Calculated properties

| Formula | Symmetry | Case | experiment | Functional | Remark | Result |
|---|---|---|---|---|---|---|
| LuKS2 | #166 | 0.5 GPa | - | MACE-MPA-0 (machine-learned potential) | - | lowest optical phonon at the zone centre (negative if imaginary) 95.35 cm⁻¹ |
| Ta2NbGe3 | P-3m1 | - | - | r2SCAN | - | bulk modulus 158 GPa |
| PtCs2C2 | #164 | - | - | PBE | - | formation energy -0.14 eV/atom |
| Al3NiRhPt | #156 | - | - | PBEsol | - | density of states within about 0.2 eV of the Fermi level 0.511 states/eV per atom; Drude plasma energy (mean over directions) 6.200 eV; Drude plasma energy (in the basal plane) 6.170 eV; Drude plasma energy (along c) 6.258 eV; resistivity times mean free path, ρλ (mean over directions) 8.713 10⁻¹⁶ Ω m²; resistivity times mean free path, ρλ (in the basal plane) 8.854 10⁻¹⁶ Ω m² |
| wurtzite GaN | P63mc | +3.6% biaxial strain in the (11-20) plane | unstrained GaN (P63mc): volume 11.52 Å³/atom (diffraction) | r2SCAN | - | volume 12.0 Å³/atom |
| CSi7 | P-43m | - | - | PBE | - | density 2.472 g/cm³; mean distance to the nearest neighbour 2.139 Å; lattice constant a 5.194 Å; mean distance from the C site to its 4 nearest neighbours 2.021 Å |
| AlScY2O6 | #87 | 4 GPa | - | PBEsol | doubtful | hole mass (harmonic mean over directions) 1.046 m_e |
| SiCO4 | C2 | - | - | HSE06@PBE | - | calculated smallest direct gap 8.314 eV |
| Mo2S3Se | - | 2D form, uniaxial strain of +0.75% parallel to the shortest primitive vector | - | PBEsol | - | mean electron effective mass 0.49 m_e |
| MoTe2 | - | 2D form, biaxial in-plane strain ε = +1% | - | r2SCAN | - | lowest optical phonon at the zone centre (negative if imaginary) 116.6 cm⁻¹ |
| BiCuSCl2 | #63 | uniaxial strain ε = -2% along [100] | - | LDA | - | mean electron effective mass 0.41 m_e |
| AlSc2GaN4 | #10 | - | - | PBE | - | hole mass (harmonic mean over directions) 0.561 m_e; shear modulus (Hill average) 119.5 GPa; Young's modulus (Hill average) 301.4 GPa; Poisson's ratio (Hill average) 0.261; longitudinal speed of sound in a polycrystal 8.708 km/s |
| In3AsSb2 | #44 | 4 GPa | - | vdW-DF-C09 | - | volume 30.6 Å³/atom |
| Hf2S3Se | - | 2D form, uniaxial ΔL/L_0 = +3% along the in-plane direction orthogonal to a shortest lattice vector | - | r2SCAN | - | lowest optical phonon at the zone centre (negative if imaginary) 53.20 cm⁻¹ |
| wurtzite ZnO | - | +1.5% biaxial strain parallel to (0001) | - | PBE | - | strain normal to the (0001) plane -1.407 % |
| PtMnTe2 | #164 | uniaxial strain ε = +0.75% along [11-20] | - | MACE-MPA-0 (machine-learned potential) | - | energy relative to the unstrained cell -0.129 meV/atom; uniaxial stress, positive in tension -0.125 GPa |
| GaTi2 | #194 | 7.5 GPa | - | r2SCAN | - | lowest optical phonon at the zone centre (negative if imaginary) 115.4 cm⁻¹ |
| Al8P7As | Pmm2 | +2% uniaxial strain along [010] | - | PBEsol | - | volume 21.0 Å³/atom |
| InGaNAs | Pm | +1% biaxial strain in the (001) plane, other dimensions held | - | PBE | - | density of states within about 0.4 eV of the Fermi level 0.115 states/eV per atom; energy relative to the unstrained cell 1.978 meV/atom; mean in-plane stress, positive in tension 1.678 GPa |
| Hf2Zr3N5 | C2/m | +2.4% biaxial strain in the (010) plane | - | optB88-vdW | - | density of states within about 0.2 eV of the Fermi level 0.321 states/eV per atom |
| GaAl4As5 | R3m | +2.4% uniaxial strain along [0001] | - | PBEsol | - | energy relative to the unstrained cell 5.035 meV/atom; uniaxial stress, positive in tension 2.971 GPa |
| AlGaInSb3 | #44 | - | - | PET-OMat-S (machine-learned potential) | - | volume 32.2 Å³/atom |
| Al5Cu3Ni2 | #123 | - | - | SevenNet-l3i5 (machine-learned potential) | doubtful: it relaxed to a cell whose proportions differ from the given one's by over 8% | bulk modulus 138 GPa |
| ZrTaS4 | #187 | in the TaMoS4 lattice | - | rVV10 | - | density of states within about 0.2 eV of the Fermi level 0.405 states/eV per atom |
| Mn4Pt2C | Fd-3m | - | - | PBE | - | largest spin moment on one atom 3.190 μB |
| MoWFe2O8 | #3 | - | - | PBE | - | density of states within about 0.4 eV of the Fermi level 0.478 states/eV per atom; spin polarisation near the Fermi level -99.51 %; largest spin moment on one atom 3.620 μB |
| ScInAlN3 | I4mm | - | - | PBE | doubtful | mean electron effective mass 0.32 m_e |
| SnZrBa2O6 | #123 | +2.4% biaxial strain parallel to (001) | - | PBEsol | - | strain normal to the (001) plane -1.227 % |
| SrZrPt2Bi2 | R3m | +0.75% biaxial strain in the (0001) plane | - | PBEsol | - | volume 25.3 Å³/atom |
| hexagonal GaInO3 | - | - | GaInO3 (β-Ga2O3 type, C2/m): band gap 3.3 eV (approximate) | HSE06 | - | calculated smallest direct gap 3.480 eV |
| AlInZn3O6 | #160 | - | - | PBEsol | - | formation energy -1.90 eV/atom |
| V2Rb2O3F2 | #12 | - | - | r2SCAN | - | calculated gap between filled and empty bands at the mesh's k-points, which can be wider than the band gap (0 if under 0.1 eV) 1.07 eV |